{"formula": "triclinic Ca4Ni3VP8O28", "sg": "P1", "xc": "r2SCAN+U", "bulk modulus [GPa]": 85}
{"formula": "orthorhombic RuNi2V5", "sg": "Pmm2", "xc": "DFT-r2SCAN", "bulk modulus [GPa]": 222}
{"formula": "monoclinic Rh2AlS4", "sg": "C2/m", "xc": "r2SCAN+rVV10", "bulk modulus [GPa]": 134}
{"formula": "rocksalt thorium mononitride", "sg": "Fm-3m", "xc": "DFT-PBEsol", "bulk modulus [GPa]": 193, "expt.": "bulk modulus 175 GPa (high-pressure X-ray diffraction)"}
{"formula": "tetragonal AlZnSiN3", "sg": "I-42d", "xc": "r2SCAN+rVV10", "bulk modulus [GPa]": 220}
{"formula": "orthorhombic ZrGe2Te4", "sg": "Cmmm", "xc": "r2SCAN+rVV10", "bulk modulus [GPa]": 43}
{"formula": "Ni2Si", "sg": "Pnma", "xc": "DFT-r2SCAN", "bulk modulus [GPa]": 215, "expt.": "bulk modulus 147 GPa (orthorhombic Pbnm, x-ray diffraction)"}
{"formula": "trigonal ZrY4N4F2", "sg": "P-3m1", "xc": "r2SCAN+rVV10", "bulk modulus [GPa]": 135}
{"formula": "LiCa2Mg12Ni4AlO20", "sg": "P-1", "xc": "r2SCAN+U+rVV10", "bulk modulus [GPa]": 169}
{"formula": "rhombohedral WSr6O6F6", "sg": "R-3", "xc": "r2SCAN+rVV10", "bulk modulus [GPa]": 91}
{"formula": "L12 ZrPt3", "sg": "Pm-3m", "xc": "DFT-r2SCAN", "bulk modulus [GPa]": 242}
{"formula": "Ca8Ge11OsO32", "sg": "C2/m", "xc": "DFT-r2SCAN", "bulk modulus [GPa]": 147}
{"formula": "monoclinic NbAlSe2I5", "sg": "C2/m", "xc": "r2SCAN+rVV10", "bulk modulus [GPa]": 14}
{"formula": "hexagonal TlF2", "sg": "P63mc", "xc": "DFT-r2SCAN", "bulk modulus [GPa]": 58}
{"formula": "rhombohedral Bi8S3", "sg": "R-3m", "xc": "r2SCAN+rVV10", "bulk modulus [GPa]": 37}
{"formula": "rhombohedral Th2LaKTe4", "sg": "R-3m", "xc": "DFT-PBEsol", "bulk modulus [GPa]": 45}
{"formula": "Bi3CuO6", "sg": "P2/m", "xc": "r2SCAN+U", "bulk modulus [GPa]": 93}
{"formula": "SrMgZn2(NH2)3F5", "sg": "P1", "xc": "DFT-r2SCAN", "bulk modulus [GPa]": 21}
{"formula": "tetragonal Ta7Se2S", "sg": "P4/nmm", "xc": "r2SCAN+rVV10", "bulk modulus [GPa]": 93}
{"formula": "Rb2TeSe3", "sg": "P213", "xc": "r2SCAN+rVV10", "bulk modulus [GPa]": 10}
{"formula": "orthorhombic Al7LiAs6S2", "sg": "Pbam", "xc": "r2SCAN+rVV10", "bulk modulus [GPa]": 66}
{"formula": "triclinic GdLa17O24Cl6", "sg": "P1", "xc": "DFT-r2SCAN", "bulk modulus [GPa]": 58}
{"formula": "orthorhombic HgAgNb2Ti4", "sg": "Pmmm", "xc": "r2SCAN+rVV10", "bulk modulus [GPa]": 145}
{"formula": "tetragonal Sn5Ru8Ta3", "sg": "P4/mmm", "xc": "DFT-r2SCAN", "bulk modulus [GPa]": 231}